First-principles data

Ni$_3$Sb$_2$Sn$_2$ (C2/m), uniaxial [001] strain of +0.5%
functional: GGA-PBE
mean atomic volume: 18.7 Å³ per atom

MoO$_6$W (P4mm), under an applied pressure of 3 GPa
functional: GGA-PBE
lattice constant a: 5.313 Å
c-axis length: 3.989 Å
crystallographic density D$_x$: 5.541 g/cc
avg. NN distance r$_{NN}$: 1.819 Å
minimum first-shell coordination distance d$_{min}$ of O: 1.717 Å
distance from oxygen to the furthest atom in its first coordination sphere: 1.905 Å

HfO$_6$Sn$_2$Zr (P4/mmm)
functional: LAK
remark: doubtful
m$_e$*: 0.29 m0

M'-O$_4$TaY, ε$_{biax}$ = +2% in the (100) plane
functional: GGA-PBE
remark: doubtful: the differences between the cells may be largely numerical noise or rounding
m$_e$*: 1.78 m0

LaO (Fm$\bar{3}$m), in the SmO lattice
functional: GGA-PBEsol
compression modulus: 206 GPa

KLaO$_6$V$_2$ (P4/mmm)
functional: r²SCAN
average DOS within approximately ±0.2 eV of the Fermi level: 0.239 states/eV per atom
highest spin moment of any atom: 0.831 μB

LaBiAl2O6 (R32), -3% biaxial strain in the (0001) plane
functional: GGA-PBE
lattice constant a: 5.261 Å
c-axis length: 13.37 Å
crystallographic density D$_x$: 7.737 g/cc
avg. NN distance r$_{NN}$: 1.998 Å
minimum first-shell coordination distance d$_{min}$ of O: 1.893 Å
distance from oxygen to the furthest atom in its first coordination sphere: 1.902 Å

Hf$_2$S$_7$SeZr$_2$ (Cm)
functional: GGA-PBEsol
E$_f$: -1.56 eV per atom

Ge$_2$Te$_5$Y$_2$ (P$\bar{3}$m1), P$\bar{3}$m1 ordering, 43% unlike pairs
functional: PET-MAD-S 1.6 (machine-learned potential)
remark: doubtful: it includes the strain energy of another functional's geometry
E$_f$: -0.89 eV per atom

C$_2$CrTi (P4/mmm)
functional: MACE-MPA-0 (machine-learned potential)
remark: not the ground state
mean atomic volume: 9.2 Å³ per atom

epsilon-FeSi, ε$_{biax}$ = -1% in the (111) plane
functional: GGA-PBEsol
lattice constant a: 4.402 Å
crystallographic density D$_x$: 6.536 g/cc
avg. NN distance r$_{NN}$: 2.261 Å
minimum first-shell coordination distance d$_{min}$ of Fe: 2.255 Å
distance from iron to the furthest atom in its first coordination sphere: 2.725 Å
out-of-plane strain normal to (111): 0.597 %
observed: unstrained FeSi (P213): density = 6.1 g/cm³ (300 K); unstrained FeSi (cubic B20, P213): a = 4.495 Å (X-ray diffraction)

Cd$_3$Se$_2$SnTe$_2$ (P4mm), ε$_{biax}$ = +3% in the (001) plane
functional: rev-vdW-DF2
out-of-plane strain normal to (001): -1.539 %